Computed values

[DFT (PBEsol)] magnesium tantalate (space group #136), uniaxial strain ∥ [110]: +3%: average volume per atom = 11.6 A^3/atom [lab value: unstrained MgTa2O6 (P42/mnm): volume = 11.38 Å³/atom (diffraction)]
[hybrid DFT (HSE06)] β-bismuth oxide, uniaxial strain ∥ [110]: +0.5%: average volume per atom = 17.7 A^3/atom [lab value: unstrained Bi2O3 (P-421c): volume = 16.91 Å³/atom (diffraction)]
[DFT (r2SCAN)] infinite-layer SrCuO2 (space group P4/mmm): average volume per atom = 13.2 A^3/atom
[rVV10] C2H2N4O12 (space group #14), -2.4% equibiaxial strain in (010): average volume per atom = 10.9 A^3/atom [lab value: unstrained C2H2N4O12 (P21/c): volume = 11.43 Å³/atom (173 K, diffraction)]
[DFT (PBEsol)] ScMn2Ga5 (space group I4/mmm), spins alternating (101) planes: average volume per atom = 14.9 A^3/atom
[DFT (r2SCAN)] CsPbBr3 (space group P4/mbm): average volume per atom = 40.8 A^3/atom [lab value: CsPbBr3 (Pnma): volume = 39.83 Å³/atom (diffraction)]
[DFT (r2SCAN)] Cl6 Cr1 Rb1 V1 (space group #163), +0.5% equibiaxial strain in (0001): average volume per atom = 28.2 A^3/atom
[r2SCAN+rVV10] As3 In4 N1 (space group #156): average volume per atom = 24.7 A^3/atom
[optB88-vdW] Co1 Ge2 V1 (space group #129), -1% equibiaxial strain in (001): average volume per atom = 13.9 A^3/atom
[DFT (PBEsol)] Ge2 Hf2 Mo1 Ta1 (space group #26): average volume per atom = 17.2 A^3/atom
[DFT (r2SCAN)] ordered PtNiGe1.5Si0.5 (space group #6): average volume per atom = 14.6 A^3/atom
[DFT (PBEsol)] cobalt metastannate (space group #148), uniaxial strain ∥ [0001]: -3%: average volume per atom = 11.1 A^3/atom
[DFT (PBEsol)] LaPbHfAs3 (space group P21/m): average volume per atom = 23.8 A^3/atom
[MACE-MPA-0 (machine-learned potential)] Pt1 Ta7 (space group #139): average volume per atom = 17.8 A^3/atom
[MACE-MPA-0 (machine-learned potential)] Ca1 Fe4 Ge4 La1 (space group #123) (remark: doubtful: it relaxed to a cell whose proportions differ from the given one's by over 8%): average volume per atom = 17.1 A^3/atom
[DFT (r2SCAN)] Rb2PbCl4 (space group C2/m): average volume per atom = 32.4 A^3/atom
[DFT (r2SCAN)] Ag1 Au1 Pd4 Sn2 (space group #129): average volume per atom = 16.8 A^3/atom
[MACE-MPA-0 (machine-learned potential)] Ca1 Cu2 La1 Pb2 (space group #164): average volume per atom = 24.6 A^3/atom
[DFT (PBEsol)] Mg4 O7 Zn3 (space group #166): average volume per atom = 9.5 A^3/atom
[SOGGA] Ag3 Sr1 (space group #166): average volume per atom = 23.9 A^3/atom
[rMS-RPBEl] Cu4 Ga1 Y1 (space group #65): average volume per atom = 15.1 A^3/atom
[DFT (r2SCAN)] ordered Mg0.75Zn0.25O (space group #65): average volume per atom = 9.4 A^3/atom
[r2SCAN+rVV10] Ge1 Se3 (space group #11): average volume per atom = 24.7 A^3/atom
[MS0] open-framework Si (Si24) (space group Cmcm), +0.8% uniaxial strain along [001]: average volume per atom = 21.8 A^3/atom [lab value: unstrained Si (Fd-3m): volume = 20.02 Å³/atom (diffraction)]
[TM] anatase-type zirconia: average volume per atom = 14.4 A^3/atom [lab value: ZrO2 (P21/c): volume = 11.72 Å³/atom (diffraction)]
[DFT (r2SCAN)] Cs2 I5 Rh1 (space group #123): average volume per atom = 45.9 A^3/atom
[PET-MAD-S 1.6+D3(BJ) (machine-learned potential)] carbon disulfide (space group #64), under 2 GPa pressure: average volume per atom = 20.9 A^3/atom
[MACE-MPA-0 (machine-learned potential)] CdZrSi2O7 (space group C2), -1.5% uniaxial strain along [100]: average volume per atom = 12.8 A^3/atom
[DFT (r2SCAN)] Ga3Al3P4N2 (space group P3m1): average volume per atom = 16.9 A^3/atom
[hybrid DFT (HSE06)] double perovskite MgLa2GeO6, -2% equibiaxial strain in (0001): average volume per atom = 11.3 A^3/atom
[hybrid DFT (HSE06)] Cr3 Cu2 S8 Sb1 (space group #166): average volume per atom = 18.1 A^3/atom
[DFT (r2SCAN)] Br4 Fr3 K1 (space group #65), uniaxial strain ∥ [010]: -3%: average volume per atom = 46.9 A^3/atom